Computed values

- Ga1 O5 Sc1 Sn1 (P2/m, No. 10): DFT (PBE) V/N 13.0 Å³/atom
- ordered Ta₁.₅Nb₀.₅O₅ (Cm, No. 8), +1.5% biaxial strain in the (100) plane: RPBE computed minimum direct energy gap 1.867 eV
- B2 ScRu (Pm3̄m, No. 221), -3.6% uniaxial strain along [001]: MACE-MPA-0 (machine-learned potential) strain energy per atom 15.74 meV atom⁻¹, uniaxial stress (tension positive) -8.433 GPa
- SiGe3 (P-6m2), +2% uniaxial strain along [1-100], other dimensions held: Tersoff (force field) wavenumber of the lowest-lying optical phonon at the Brillouin zone centre (negative if imaginary) 74.89 cm⁻¹
- Ge7 Pb1 (Pmm2, No. 25): DFT-LDA wavenumber of the lowest-lying optical phonon at the Brillouin zone centre (negative if imaginary) 46.38 cm⁻¹
- S2 Se6 Ta1 W3 (Pm, No. 6): PBE+D3(BJ) V/N 19.6 Å³/atom
- In2 O1 Te1 (Ama2, No. 40): MACE-MPA-0 (machine-learned potential) (remark: doubtful: it relaxed to a cell whose proportions differ from the given one's by over 8%; without LO-TO splitting) highest Γ-point phonon frequency 490 cm⁻¹
- S2 Se2 Ta1 W1 (P3m1, No. 156), +1.5% biaxial strain in the (0001) plane, other dimensions held: DFT (PBEsol) density of states within about 0.4 eV of the Fermi energy 0.340 states/eV per atom
- Li3 Sb1 (P4/mmm, No. 123): r2SCAN meta-GGA V/N 18.5 Å³/atom [measured: Li3 Sb1 (Fm-3m): volume 17.64 Å³/atom (diffraction)]
- ordered In₀.₅Al₁.₅O₃ (R3, No. 146): DFT (PBEsol) (remark: without LO-TO splitting) highest Γ-point phonon frequency 702 cm⁻¹
- Ag2 Mn3 O8 Zn1 (R3̄m, No. 166): r2SCAN meta-GGA net magnetization 0.64 Bohr magnetons per atom
- CoNi (R-3m): MACE-MPA-0 (machine-learned potential) V/N 11.0 Å³/atom